Computed values

[non-SCC DFTB (tight binding)] 3C-SiC (F-43m): compression modulus = 199 GPa [experiment: bulk modulus 224 GPa (β (cubic))]
[DFT (PBEsol)] tetragonal SnTiO3 (P4mm): compression modulus = 77 GPa [experiment: SnTiO3 (R-3): bulk modulus 23 GPa (synchrotron powder diffraction in a diamond anvil cell to 19 GPa)]
[DFT (PBEsol)] tetragonal Sr2NbTiO6 (I4/m): compression modulus = 179 GPa
[MACE-MPA-0 (machine-learned potential)] trigonal Cu2MgHfSe4 (P-3m1): compression modulus = 51 GPa
[PET-OMat-S (machine-learned potential)] NiAg3 (Pm-3m), on the lattice of PtAg3: compression modulus = 74 GPa
[DFT (r2SCAN)] CdHg2SeTe2 (P3m1): compression modulus = 43 GPa
[PET-OMat-S (machine-learned potential)] MnFe2Co9 (P4/mmm): compression modulus = 122 GPa
[DFT (PBEsol)] tetragonal WTaGe2Si2 (P4/mmm): compression modulus = 196 GPa